Calculated properties

tetragonal BiIn (101) in No. 129 (slab thickness = 6.9 Å) was studied in HSE06, where its computed band-gap energy equals 0.0 eV.
Within PBEsol+DMFT, monoclinic Fe₅PdPt₄ in No. 10 is found to have a computed band-gap energy of 0.0 eV.
tetragonal CrO₄Y (110) in No. 141 (slab thickness = 7.5 Å) was studied in PBEsol, where its computed band-gap energy equals 0.0 eV.
Within HSE06, trigonal Au₂MoPd₂ (101̄0) in No. 164 (slab thickness = 9.7 Å) is found to have a computed band-gap energy of 0.0 eV.
The (11-20) surface of RbLaS2 in R-3m (6.4 Å film) was studied in HSE06, where its computed band-gap energy equals 2.8 eV. Measurements on RbLaS2 (R-3m) find a band gap of 3.84 eV (doped, band edge in photoluminescence excitation).
monoclinic HfNTi (001) in No. 12 (slab thickness = 4.8 Å) was studied in r2SCAN, where its computed band-gap energy equals 0.0 eV.
Within HSE06, tetragonal Al₅Pt₄Rh (110) in No. 83 (slab thickness = 19.1 Å) is found to have a computed band-gap energy of 0.0 eV.
Within r²SCAN+D3(BJ), a sheet of trigonal HfNbS₆Sn in No. 149 (1L) is found to have a computed band-gap energy of 0.0 eV.
orthorhombic MoNbP₃Ta in No. 38 was studied in rev-vdW-DF2, where its computed band-gap energy equals 0.0 eV.
Within HSE12s, T-NbO₄Y (101) (slab thickness = 9.3 Å) (remark: doubtful: the cells may differ in a second way, such as a distortion that only some of them made, so their differences needn't come from the stated change) is found to have a computed band-gap energy of 5.4 eV. Experiment gives bulk NbO4Y (C2/c) an optical gap of 4.3 eV (luminescence excitation spectrum).
tetragonal PtSi₂V₂ (100) in No. 127 (slab thickness = 9.3 Å) was studied in HSE06, where its computed band-gap energy equals 0.0 eV.
Within HSE06, a (100) film of GaScY (around 8 Å in thickness, indices relative to the ordered structure's axes, outermost Ga exchanged for Cd) is found to have a computed band-gap energy of 0.0 eV.